First-principles data

We ran DFT (r2SCAN) on orthorhombic Hg1 K2 Se2 (No. 55) and found that its electronic permittivity is 4.20.

We ran hybrid DFT (HSE06) on Hg2BrF3 (P3m1) and found that its calculated least direct gap is 1.33 eV.

We ran DFT (r2SCAN) on monoclinic Li1 O2 Pt1 (No. 12) and found that its density is 9.14 g/cm³ and its cohesive energy is 4.23 eV/atom.

We ran DFT (r2SCAN) on CaGe (Cmcm) and found that its net moment is 0.00 μB per atom.

When trigonal Au2 Cs1 Sb2 Sr1 (No. 164) is calculated with r2SCAN+rVV10, the net moment is 0.00 μB per atom.

We ran hybrid DFT (HSE06) on tetragonal Be1 C2 Li2 N4 (No. 122) (remark: without LO-TO splitting) and found that its top optical phonon is 2318 cm⁻¹.

We ran DFT (r2SCAN) on trigonal As1 Cs8 F21 Hf4 (No. 156) (remark: without LO-TO splitting) and found that its top optical phonon is 579 cm⁻¹.

When rhombohedral Ca1 O2 Tl2 (No. 166) is calculated with hybrid DFT (HSE06), the net moment is 0.00 μB per atom.

When Li2TiO3 (C2/c) is measured, the density is 3.411 g/cm³ (β, ceramic, biphasic sample, nominal 90 mol% Li2TiO3 in Li4SiO4, XRD Rietveld refinement). When beta-lithium metatitanate (No. 15) is calculated with r2SCAN+rVV10, the density is 3.49 g/cm³, the energy above competing phases is -62 meV/atom and the cohesive energy is 5.70 eV/atom.

When monoclinic Ba1 Br1 N3 (No. 11) is calculated with HISS, the calculated band gap by HISS is 5.67 eV and the calculated excess of the least direct gap over the band gap by HISS is 0.02 eV.

When triclinic F1 Hg1 O3 S1 (No. 2) is calculated with the Bethe-Salpeter equation (on r2SCAN's bands), the binding energy of the lowest singlet exciton by the Bethe-Salpeter equation is 1.356 eV, the height of the first bright exciton above the lowest singlet is 0.000 meV, the separation of the lowest singlet from the first that isn't dark is 0.000 meV, the total oscillator strength of the first bright exciton is 4.34 per nm³, the best-polarised oscillator strength of the first bright exciton is 13.0 per nm³ and the height of the lowest singlet exciton above the lowest triplet is 963.2 meV.

When orthorhombic magnesium selenate (No. 63) is calculated with DFT (r2SCAN), the volume is 12.1 Å³ per atom.

We ran DFT (r2SCAN) on orthorhombic Li1 N4 Ti3 (No. 65) and found that its net moment is 0.00 μB per atom.

We ran DFT (PBE) on orthorhombic C1 Nb1 O4 (No. 35) and found that its static permittivity is 13.2.

We ran r2SCAN, from the optical spectrum on cubic Li2 Pt1 Sn1 (No. 216) and found that its plasma energy of the free electrons is 7.35 eV.

We ran r2SCAN+rVV10 on monoclinic Ba1 Br6 Rb1 Sc1 (No. 4) and found that its volume is 33.0 Å³ per atom.

We ran r2SCAN, for one domain at 0 K on tetragonal lithium calcium germanate (No. 121) and found that its size of the longitudinal piezoelectric coefficient d along c is 0.0 pC/N.

When tetragonal K1 Li1 S1 (No. 129) is calculated with hybrid DFT (HSE06), the calculated band gap is 4.17 eV.

When tetragonal I2 Te4 Zn5 (No. 115) is calculated with hybrid DFT (HSE06), the calculated least direct gap is 2.45 eV.

When tetragonal Ce1 F1 N1 (No. 129) is calculated with r2SCAN+rVV10, the energy of formation is -2.88 eV per atom.

When rhombohedral Na1 Sc1 Te2 (No. 166) is calculated with r2SCAN+rVV10 (remark: without LO-TO splitting), the top optical phonon is 250 cm⁻¹.

Measurements on Bi2Se3 (R-3m) find a volume of 28.38 Å³/atom (diffraction). When Bi2Se3 (Imm2) is calculated with r2SCAN+rVV10, the volume is 30.5 Å³ per atom.

We ran DFT (r2SCAN) on rhombohedral Bi1 In3 O6 (No. 146) and found that its density is 7.95 g/cm³, its energy above competing phases is 58 meV/atom and its cohesive energy is 4.30 eV/atom.

When TiB2 (P6/mmm) is measured, the density is 4.5 g/cm³ (hexagonal, hP3) and the cohesive energy is 1860 kJ/mol. We ran DFT (r2SCAN) on AlB2-type titanium diboride (No. 191) and found that its density is 4.52 g/cm³, its energy above competing phases is -259 meV/atom, its cohesive energy is 6.79 eV/atom and its states at Fermi level is 0.12 per eV per atom.